Calculated properties

Within WC, RbK2LaBr6 (R3) (-0.5% biaxial strain in the (0001) plane) is found to have a volume of 40.0 Å³ per atom. SnO2 (P42/nmc, #137) was studied in r²SCAN+D3(BJ), where its volume equals 11.3 Å³ per atom. As measured, SnO2 (P42/mnm) has a volume of 11.97 Å³/atom (diffraction). Within DFT-PBEsol, ordered FeAl0.5Ga0.5Ge (P4mm, #99) is found to have a volume of 14.0 Å³ per atom. LiO8 (C2, #5) was studied in DFT-PBEsol, where its volume equals 10.3 Å³ per atom. Within DFT-HSE06, LiInTe2 (P-3m1, #164) is found to have a volume of 26.9 Å³ per atom. BaTeSe2 (P4mm, #99) (-2% biaxial strain in the (001) plane) was studied in WC, where its volume equals 29.9 Å³ per atom. Within OFR2, YTiB4 (P6/mmm, #191) is found to have a volume of 10.1 Å³ per atom. PdZn (P213, #198) was studied in DFT-HSE06, where its volume equals 14.6 Å³ per atom. Experimentally, PdZn (P4/mmm) has a volume of 14.06 Å³/atom (diffraction). Within PET-OMat-S (machine-learned potential), ordered In0.2Ga0.8N (I-4m2, #119) is found to have a volume of 12.6 Å³ per atom. Within DFT-PBEsol, Ca3Cu2 (Immm, #71) is found to have a volume of 26.0 Å³ per atom. Within DFT (LDA), Au2Al3 (P-3m1, #164) is found to have a volume of 17.2 Å³ per atom. CuGaCl4 (I-4, #82) was studied in Hartree-Fock, where its volume equals 35.7 Å³ per atom. As measured, CuGaCl4 (P-42c) has a volume of 24.90 Å³/atom (288 K, diffraction).